Fe<sub>4</sub>Pt<sub>4</sub>Ni (space group I4/mmm) was studied in PBEsol, where its density of states within about 0.2 eV of the Fermi energy equals 1.051 states/eV per atom, its spin polarisation in the vicinity of the Fermi level equals -51.79 % and its largest local magnetic moment (spin contribution) equals 2.865 μB. Within N12, Cr<sub>2</sub>TaMoC<sub>4</sub> (space group Pmm2) (+0.75% uniaxial strain along [010]) is found to have a density of states within about 0.2 eV of the Fermi energy of 0.502 states/eV per atom. In<sub>4</sub>Al<sub>2</sub>NAs<sub>5</sub> (space group P3m1) (-2% biaxial strain in the (0001) plane) was studied in vdW-DF-cx, where its calculated bandgap equals 0.0 eV. Within PET-OMAD-S (machine-learned potential), MgLi<sub>2</sub>SnS<sub>4</sub> (space group I-42m) is found to have a minimum optical phonon frequency ω<sub>min</sub> at the Γ point (imaginary modes negative) of 105.4 1/cm. Within LDA, CsMnVF6 (space group P-31m) (remark: doubtful: it includes the strain energy of another functional's geometry) is found to have a relative energy E<sub>rel</sub> (reference: P312 ordering) of 36.92 meV atom⁻¹. Within OFR2, Sr2AlBiO6 (space group I4/m) is found to have a calculated direct gap E<sub>g</sub>,dir of 0.988 eV. SnSi6CGe6 (space group Cm) was studied in PET-OMAD-S (machine-learned potential), where its Debye temperature derived from elastic moduli equals 389.2 K. LiLa<sub>2</sub>FeO<sub>6</sub> (space group R-3) was studied in r2SCAN (remark: not the ground state), where its V/N equals 11 Å^3/atom. Sb<sub>2</sub>As<sub>2</sub>Se<sub>3</sub>Te<sub>3</sub> (space group R3m) was studied in rev-vdW-DF2 (remark: doubtful: the gap is so narrow that the bands may be inverted), where its average electron effective mass equals 0.11 m0. Within r2SCAN, CsRb3P2F10 (space group Pmm2) is found to have a ρ of 3.419 g/cm^3, a nearest-neighbor distance averaged over all atoms of 2.076 Å, a unit cell dimension a of 6.180 Å, a lattice parameter b of 6.247 Å, a unit-cell parameter c of 8.067 Å and a first-shell ⟨d⟩ at the F site of 1.798 Å. Within r2SCAN, Ni<sub>4</sub>Ag<sub>5</sub> (space group I4/mmm) (on the lattice of Ni4Cu5) is found to have a density of states within about 0.2 eV of the Fermi energy of 0.779 states/eV per atom, a Hill shear modulus of 122.7 GPa, an aggregate Young's modulus Y (VRH) of 338.6 GPa, a C11 of 682.7 GPa, a C12 of 287.2 GPa and a C13 of 431.9 GPa. HP1-SiS<sub>2</sub> was studied in MACE-MPA-0+D3(BJ) (machine-learned potential), where its V/N equals 23 Å^3/atom. Experiment gives SiS2 (I-42d) a volume of 21.34 Å³/atom (diffraction). Zr<sub>2</sub>FeCo<sub>2</sub> (space group Immm) was studied in SevenNet-l3i5 (machine-learned potential), where its minimum optical phonon frequency ω<sub>min</sub> at the Γ point (imaginary modes negative) equals 73.67 1/cm. NaMnPO5 (space group P-1) was studied in PBEsol+U, where its largest local magnetic moment (spin contribution) equals 2.749 μB. Within PBEsol, EuAu<sub>3</sub>Ga (space group I4mm) is found to have a formation energy from the elements of -0.6 eV per atom. Hf<sub>2</sub>CrRh (space group P4/mmm) was studied in PBEsol, where its ρ equals 13.06 g/cm^3, its nearest-neighbor distance averaged over all atoms equals 2.752 Å, its unit cell dimension a equals 3.185 Å, its unit-cell parameter c equals 6.414 Å and its ⟨d⟩ from the Hf site to its 14 NNs equals 2.948 Å. Within v2-sregTM, ZrPt3S8 (space group P-3m1) (remark: doubtful: the gap is so narrow that the bands may be inverted) is found to have an average electron effective mass of 0.64 m0. Within r2SCAN, CrFe<sub>2</sub>Ni<sub>9</sub> (space group P4/mmm) is found to have a S-wave velocity of the polycrystalline material of 3.461 km/s and a Debye temperature derived from elastic moduli of 516.8 K. Within HSE06, CsNaPdSe<sub>2</sub> (space group Imm2) is found to have a calculated bandgap of 1.6 eV. Within PBEsol, Mg<sub>3</sub>Be<sub>2</sub>Se<sub>4</sub>Te (space group R3m) is found to have a hole effective mass (harmonic mean over directions) of 0.447 m0. Ba3Nb2TiO9 (space group P-3m1) (at 20 GPa) was studied in PBEsol, where its density of states within about 0.4 eV of the Fermi energy equals 0.199 states/eV per atom. Within r2SCAN, CeIr<sub>3</sub> (space group R-3m) (+1.6% uniaxial strain along [11-20], other dimensions held) is found to have a density of states within about 0.4 eV of the Fermi energy of 1.462 states/eV per atom, an energy relative to the unstrained structure of 4.576 meV atom⁻¹ and a longitudinal stress in uniaxial tension (+) or compression (−) of 5.369 GPa. Within HSE06, LaMoO4 (space group I41/a) is found to have a largest local magnetic moment (spin contribution) of 0.779 μB. Within GW (G0W0 from r2SCAN), SrLi<sub>2</sub>Se<sub>2</sub> (space group I4<sub>1</sub>/amd) is found to have a calculated direct gap E<sub>g</sub>,dir of 4.053 eV.